DFT results

Crystal	Space group	Case	Method	Volume [Å³ per atom]	measured
MgZr2Rh	P4mm	at 6 GPa	HISS	19	-
AgAsCsK	#40	-	r²SCAN	34	-
CoCu2Ni3Sn2	#69	-	SevenNet-0 (machine-learned potential)	13	-
IrPdV	#194	-	HSE06	14	-
Au3Bi2CsKNa	#160	-	AM05	31	-
AlGaInSb3	#9	-	PBEsol	31	-
BiO8Sb3	#5	(001)-plane biaxial strain: +2%	MS1	14	-
zinc molybdate (ZnMoO4)	#15	-	LDA	11	ZnMoO4 (P-1): volume = 14.27 Å³/atom (diffraction)
AgAu2In	#25	-	HSE06	19	-
magnesium germanium nitride (MgGeN2)	#122	-	PBEsol	12	-
S2Se4Sn2Zr	#156	-	LDA	23	-
Cu2S2SnTe2Zn	#42	at p = 4 GPa	r²SCAN	23	-
ReTi2V9	#65	(010)-plane biaxial strain: +2%	PBEsol	14	-
As5Mo6P	#189	-	SCAN	16	-
pyrite-type magnesium peroxide	-	-	PBEsol+D3(BJ)	9	-
Ba5Bi2O2	#123	-	HSE06	34	-
PbCaS2	R-3m	-	r2SCAN-L	25	-
F6InThTl	#174	(0001)-plane biaxial strain: -1.5%	HSE06	17	-
Ga4SSe2Te	#6	-	rVV10	27	-
AgPtRuTi	#47	-	PBEsol	15	-
AlInPt2	#25	-	PBEsol	18	-
Ga3LaSc2	#123	(001)-plane biaxial strain: +0.8%	r2SCAN+D3(BJ)-ATM	21	-
BaSiSr	#62	-	r²SCAN	36	-
Na2BF5	I41/amd	-	r²SCAN	13	-
AsCsZn	#12	at p = 1 GPa	MS0	32	-
La2O6ScY	#146	-	r²SCAN	15	-
CuLa2Pd	#38	-	PBEsol	24	-
NbV4Zr	#216	-	PBEsol	15	-
BiF4Fr2H2Rb	#139	-	PBEsol	23	-
Ga3Ti4	#191	-	r2SCAN+D3(BJ)	15	-
BLuRu3	#221	-	r²SCAN	14	-
BaMgTe2	#123	-	LDA	35	-